Compound  Symmetry  Case  measured  Functional  Remark  Result
monoclinic Cs$_2$PbZn$_2$S$_4$  C2/m, monoclinic  +0.8% biaxial strain in the (001) plane  -  HSE06  -  calculated lowest direct band-gap energy E$_{dir}$ 2.609 eV; median photon energy of the optical transitions 6.199 eV
tetragonal Mo$_3$Mn$_2$  P4/mmm, tetragonal  -  -  SevenNet-l3i5 (machine-learned potential)  -  ΔE$_f$ 0.0 eV atom⁻¹
tetragonal Ba$_2$SnZr$_3$O$_9$  P4/mmm, tetragonal  -  -  r2SCAN  -  V/N 15 Å³ per atom
orthorhombic Ba$_2$WO$_5$  Pnma, orthorhombic  +0.5% biaxial strain in the (001) plane  Ba2WO5 (Pnma): a = 7.383, b = 5.714, c = 11.47 Å (single crystal, single-crystal X-ray diffraction, on the paper's own axes)  HSE06  -  a 7.481 angstrom; unit-cell parameter b 5.756 angstrom; c-axis lattice parameter 11.47 angstrom; calculated density 7.240 g cm⁻³; nearest-neighbor distance averaged over all atoms 2.087 angstrom; minimum first-shell coordination distance d$_{min}$ of Ba 2.601 angstrom
orthorhombic KAu$_2$As  Cmcm, orthorhombic  -  -  PET-MAD-S 1.6+D3(BJ) (machine-learned potential)  -  bulk modulus 29 GPa
tetragonal MnPdNiGa  I-4m2, tetragonal  -  -  PET-OMat-S (machine-learned potential)  -  lowest ω$_{opt}$(Γ) (< 0 if imaginary) 115.0 1/cm
orthorhombic Fe$_7$Ni  Cmmm, orthorhombic  -  -  vdW-DF-C09  -  calculated VBM–CBM gap 0.0 eV
trigonal In$_2$AlAs$_2$Sb  P-3m1, trigonal  -  -  PET-OMat-S (machine-learned potential)  -  c$_{44}$ 28.79 GPa; polycrystalline Poisson's ratio ν (Hill average) 0.338; isotropic aggregate V$_P$ 3.696 km s⁻¹; isotropic aggregate V$_S$ 1.827 km s⁻¹; Debye temperature from elastic constants 212.7 K
tetragonal ordered Ge$_{0.5}$Si$_{0.5}$O$_2$  P-42$_1$m, tetragonal  +1.6% biaxial strain in the (001) plane  -  SCAN  -  strain energy per atom 5.605 meV atom⁻¹; average in-plane normal stress (+ tensile, − compressive) 6.964 GPa
monoclinic ordered FeCoSi$_{0.25}$Ge$_{0.75}$  Cc, monoclinic  -  -  HSE06  -  D(E) averaged from about 0.4 eV below to about 0.4 eV above E$_F$ 0.295 states/eV per atom; spin polarisation near the Fermi level -23.37 %; max. atomic spin moment m$_s$ 3.011 μ_B
trigonal ZnGeTe  P3m1, trigonal  -  -  r²SCAN+rVV10  -  calculated density 6.632 g cm⁻³; nearest-neighbor distance averaged over all atoms 2.739 angstrom; a 3.931 angstrom; c-axis lattice parameter 4.969 angstrom; average Zn-site bond length (6 nearest neighbors) 2.764 angstrom
tetragonal ordered Hf$_{0.5}$Ti$_{0.5}$Ir$_2$Zn  I-4m2, tetragonal  -  -  OFR2  -  D(E) averaged from about 0.4 eV below to about 0.4 eV above E$_F$ 0.415 states/eV per atom
cubic MnS  Fm-3m, cubic  -  -  r2SCAN  not the ground state  calculated VBM–CBM gap 0.0 eV
rhombohedral Nb$_4$PbC$_2$  R-3m, rhombohedral  on the lattice of Nb4GaC2  -  HSEsol  -  D(E) averaged from about 0.2 eV below to about 0.2 eV above E$_F$ 0.454 states/eV per atom
PbTeWO6  P3  -  -  MS2  -  CBM effective mass 0.92 m_0
Ag2Cu5  R-3m  -  -  HSE06  -  calculated VBM–CBM gap 0.0 eV
monoclinic K$_2$AuGaF$_6$  C2/m, monoclinic  -  -  PET-MAD-S 1.6 (machine-learned potential)  without LO-TO splitting  highest-frequency Γ mode without LO–TO splitting 565 1/cm
orthorhombic ordered Cd$_{0.25}$Hg$_{0.5}$Zn$_{0.25}$S  Ama2, orthorhombic  -  -  SevenNet-0 (machine-learned potential)  -  isotropic aggregate V$_S$ 1.607 km s⁻¹; Debye temperature from elastic constants 184.2 K
Mn5Ni  P63/mmc  -  -  BLYP  -  D(E) averaged from about 0.4 eV below to about 0.4 eV above E$_F$ 1.280 states/eV per atom; spin polarisation near the Fermi level 10.54 %; max. atomic spin moment m$_s$ 2.495 μ_B
tetragonal BaCuAsF  P4/nmm, tetragonal  -  -  HSEsol  -  calculated VBM–CBM gap 0.0 eV
tetragonal CrPd$_3$  I4/mmm, tetragonal  -2.4% biaxial strain in the (001) plane  -  r2SCAN  -  magnetization M 0.9 μB per atom
monoclinic NiPtBi$_3$  P2$_1$/m, monoclinic  at 6 GPa  -  HISS+SOC  -  calculated VBM–CBM gap 0.0 eV
rhombohedral Ga$_2$Se$_3$  R-3, rhombohedral  -  Ga2Se3 (Cc): volume = 24.56 Å³/atom (diffraction)  r2SCAN  -  V/N 22 Å³ per atom
tetragonal MoPd$_8$  I4/mmm, tetragonal  +1.5% biaxial strain in the (001) plane  -  r²SCAN+SOC  doubtful: the average over energy may be far from the value at the Fermi level itself, and can even change the other way  D(E) averaged from about 0.2 eV below to about 0.2 eV above E$_F$ 0.799 states/eV per atom
hexagonal Zr$_6$CrSb$_2$  P-62m, hexagonal  -1% uniaxial strain along [1-100]  -  r2SCAN  -  average transverse strain 0.432 %
triclinic AgHg$_2$AlSe$_2$S$_2$  P1, triclinic  -  -  HSE06  doubtful: it includes the strain energy of another functional's geometry  ΔE$_f$ -0.5 eV atom⁻¹
monoclinic C$_{28}$Cl$_{14}$O$_6$  P2$_1$/c, monoclinic  -  -  rVV10  without LO-TO splitting  highest-frequency Γ mode without LO–TO splitting 1740 1/cm
rhombohedral In$_2$CoNiBi$_2$  R3m, rhombohedral  on the lattice of In2CoNiSb2  -  PBEsol  -  D(E) averaged from about 0.2 eV below to about 0.2 eV above E$_F$ 0.418 states/eV per atom
cubic CoCuBi  F-43m, cubic  -  -  WC  -  lowest ω$_{opt}$(Γ) (< 0 if imaginary) 127.6 1/cm
orthorhombic CoPt$_2$Cu$_3$  Pmmm, orthorhombic  -  -  r2SCAN  -  ΔE$_f$ -0.1 eV atom⁻¹
triclinic C$_4$H$_{10}$Se  P1, triclinic  +1% biaxial strain in the (010) plane  -  HSE06+D3  -  calculated VBM–CBM gap 4.8 eV
Rh4NiAg5  P3m1  -  -  PBEsol  -  D(E) averaged from about 0.2 eV below to about 0.2 eV above E$_F$ 1.064 states/eV per atom; spin polarisation near the Fermi level -15.09 %; max. atomic spin moment m$_s$ 0.711 μ_B